Calculations on a zirconium-on-titanium substitution in tetragonal Cs2Ag2TiS4 (P4_2/mcm, tetragonal) (sublattice concentration 1/4) with DD-PBE0 yield a theoretical widest band gap in the vicinity of the Fermi level of 3.089 eV and a theoretical highest occupied to lowest unoccupied eigenvalue gap of 3.089 eV. When undoped Cs2Ag2TiS4 (P42/mcm) is measured, the band gap is 2.44 eV (optical absorption). Calculations on Sc2In3AlN6 (Pmm2) with PBEsol yield a theoretical widest band gap in the vicinity of the Fermi level of 0.931 eV and a theoretical highest occupied to lowest unoccupied eigenvalue gap of 0.931 eV. Calculations on a neutral sulfur-on-platinum antisite defect in trigonal HfPtS4 (P-3m1, trigonal) (24 atoms/cell) with B1WC (remark: doubtful) yield a theoretical widest band gap in the vicinity of the Fermi level of 0.712 eV and a theoretical highest occupied to lowest unoccupied eigenvalue gap of 0.712 eV. With TASK, we obtain for a sheet of HfPt4S2Se8 a theoretical widest band gap in the vicinity of the Fermi level of 1.318 eV and a theoretical highest occupied to lowest unoccupied eigenvalue gap of 1.318 eV. Calculations on an arsenic-on-selenium substitution in trigonal Zn3S2Se (P3m1, trigonal) (sublattice concentration 1/4) with HSE06 (remark: doubtful) yield a theoretical widest band gap in the vicinity of the Fermi level of 2.017 eV, a total spin moment ms of the cell of 0.000 μ_B and a largest on-site spin moment of 0.000 μ_B. Calculations on an iodine-on-selenium substitution in hexagonal W3Se2Te4 (P-6m2, hexagonal) (sublattice concentration 1/8) with MS-B86bl (remark: doubtful) yield a theoretical widest band gap in the vicinity of the Fermi level of 0.364 eV. Calculations on monoclinic Ga4PAsSb2 (Cm, monoclinic) with HSE06 yield a theoretical widest band gap in the vicinity of the Fermi level of 0.982 eV and a theoretical highest occupied to lowest unoccupied eigenvalue gap of 0.982 eV. Calculations on a neutral Au vacancy (site 2 of 2) in ScAuO3 (Cmmm) (30-atom cell) with r2SCAN0 yield a theoretical widest band gap in the vicinity of the Fermi level of 3.331 eV, a theoretical highest occupied to lowest unoccupied eigenvalue gap of 3.331 eV, a total spin moment ms of the cell of 1 μ_B and a largest on-site spin moment of 0.588 μ_B. With HSE06, we obtain for a neutral In-on-Si antisite in CdIn2SiAs4 (I-42m) (32-atom cell) a theoretical widest band gap in the vicinity of the Fermi level of 0.849 eV and a theoretical highest occupied to lowest unoccupied eigenvalue gap of 0.000 eV. With HSE06, we obtain for rhombohedral NaScAg2Cl6 (R3, rhombohedral) a theoretical widest band gap in the vicinity of the Fermi level of 4.530 eV and a theoretical highest occupied to lowest unoccupied eigenvalue gap of 4.530 eV. With HSE06, we obtain for triclinic In5Al2P7 (P1, triclinic) a theoretical widest band gap in the vicinity of the Fermi level of 2.058 eV and a theoretical highest occupied to lowest unoccupied eigenvalue gap of 2.058 eV. With r2SCAN+D3(BJ), we obtain for a neutral antimony-on-bismuth antisite defect (site 1 of 3) in monoclinic Bi3SbSe3Te3 (Cm, monoclinic) (30 atoms/cell) a theoretical widest band gap in the vicinity of the Fermi level of 0.528 eV and a theoretical highest occupied to lowest unoccupied eigenvalue gap of 0.528 eV. Calculations on a neutral germanium-on-tin antisite defect (2-fold site) in monoclinic Sn2Ge2STe3 (Pm, monoclinic) (32 atoms/cell) with LDA yield a theoretical widest band gap in the vicinity of the Fermi level of 0.415 eV and a theoretical highest occupied to lowest unoccupied eigenvalue gap of 0.415 eV. Calculations on rhombohedral Sn2SSe (R3m, rhombohedral) with r2SCAN+rVV10 yield a theoretical widest band gap in the vicinity of the Fermi level of 0.318 eV and a theoretical highest occupied to lowest unoccupied eigenvalue gap of 0.318 eV. Calculations on monoclinic SrBi2O4 (C2/m, monoclinic) with DD-r2SCANH yield a theoretical widest band gap in the vicinity of the Fermi level of 4.739 eV and a theoretical highest occupied to lowest unoccupied eigenvalue gap of 4.739 eV. With HSE06, we obtain for a carbon-on-nitrogen substitution in orthorhombic MgHN (Ama2, orthorhombic) (sublattice concentration 1/16) (remark: doubtful) a theoretical widest band gap in the vicinity of the Fermi level of 1.994 eV.